{"formula": "wurtzite MgTe(10-10) surface", "sg": "#186", "case": "8.0 Å thick film", "xc": "WC", "calculated band gap [eV]": 2.43, "experiment": "bulk MgTe (β, wurtzite, P63mc): band gap 3.49 eV (direct)"}
{"formula": "hexagonal Ti(0001) surface", "sg": "#191", "case": "7.5 Å thick film", "xc": "PBEsol", "work function [eV]": 3.76, "experiment": "Ti (P63/mmc): work function 4.45 eV ((0001) face)"}
{"formula": "cubic V3Cr", "sg": "#225", "xc": "PBEsol", "density [g/cm³]": 6.855, "mean distance to the nearest neighbour [Å]": 2.526, "lattice constant a [Å]": 5.833, "mean distance from V to its 8 nearest neighbours [Å]": 2.526, "mean distance from Cr to its 8 nearest neighbours [Å]": 2.526}
{"formula": "antifluorite Mg2Ge", "sg": "Fm-3m", "xc": "WC", "remark": "doubtful: the gap is so narrow that the bands may be crossed or inverted", "calculated smallest direct gap [eV]": 1.030, "experiment": "smallest direct gap 1.64 eV"}